1. AuCu3-type ScIn3: PET-MAD-S 1.6 (machine-learned potential) enthalpy of formation -0.40 eV/atom
2. rocksalt InAs (Fm-3m, #225): PET-MAD-S 1.6 (machine-learned potential) volume per atom 23.0 Å³ per atom; vs measured: InAs (F-43m): volume = 27.79 Å³/atom (diffraction)
3. monoclinic Mg4 O7 Zn3 (C2/m, #12), N replacing O (N(O)) (site 4 of 4), substituted fraction x = 1/21: SevenNet-0 (machine-learned potential) substitution energy E_sub 4.16 eV
4. orthorhombic Hf1 N2 Ti1 (Pmmn, #59), (010) surface, 4.4 Å thin film: DFT (PBEsol) E_vac − EF 2.84 eV
5. covellite CuS, Sb replacing Cu (Sb(Cu)) (3-fold site), doped with 5.56% antimony: DFT (PBEsol) (remark: doubtful: the cell's symmetry or starting geometry may have kept it from a lower structure) near-Fermi-level density of states (DOS, window half-width ≈ 0.4 eV) 0.306 states/eV per atom
6. monoclinic Se4 Sn1 Ti1 (P2/m, #10), 2D sheet, 1-layer: PET-MAD-S 1.6 (machine-learned potential) (remark: doubtful: it includes the strain energy of another functional's geometry) enthalpy of formation -0.79 eV/atom
7. trigonal Al1 Ga1 N1 P1 (P3m1, #156), (11-20) surface, 10.6 Å thin film: HSE06 hybrid DFT calculated VBM–CBM gap 1.22 eV
8. W3MoO12 (Cm), N substituting for O (site 6 of 7), 8.33% N: DFT-LDA net spin magnetic moment per cell 1 μ_B, maximum spin magnetic moment on a single atom 0.481 μ_B
9. Sb2Se3 (Pnma), sheet, 4 layers: HSE06@PBE calculated lowest direct bandgap 1.286 eV; vs measured: bulk Sb2Se3 (Pnma): smallest direct gap = 1.22 eV
10. Pb2 S1 Se1, 2D sheet: rSCAN (remark: doubtful) electron affinity χ 2.82 eV
11. Se3 Te1 Zr2, 2D sheet: PW91 (remark: doubtful: it includes the strain energy of another functional's geometry) ΔE_mix vs. isostructural 2D ZrTe2 and 2D ZrSe2 8.857 meV/atom
12. β-PbO (Pbcm, #57), 2D sheet, 1-layer: HSE06@PBE calculated VBM–CBM gap 3.75 eV; vs measured: bulk PbO (massicot (β), Pbcm): band gap = 2.8 eV (approximate value)
13. hexagonal Ag1 C2 K1 Mo2 (P-6m2, #187), (11-20) surface, 4.7 Å thin film: PET-OMat-S (machine-learned potential) surface energy 1.00 J/m²
14. HfTiO4 (C2/m), (100) surface, 15.1 Å film: PET-MAD-S 1.6 (machine-learned potential) surface energy 1.15 J/m²
15. orthorhombic Al3 In1 N6 Sc2 (Amm2, #38), neutral Sc-site vacancy (V(Sc)) (site 1 of 2), relative to the pure elements, supercell of 24 atoms: revPBE (remark: doubtful: it includes the strain energy of another functional's geometry) defect formation enthalpy ΔHf 8.30 eV
16. rhombohedral Mo1 S4 W1 (R3m, #160): vdW-DF-cx calculated largest spacing between adjacent energy levels near the Fermi level 0.802 eV, calculated HOMO-LUMO energy gap ΔEHL 0.802 eV; vs measured: Mo0.5W0.5S2 (R3m): optical gap = 1.87 eV (nanostructure, 1 layer, 295 K, reflectance contrast)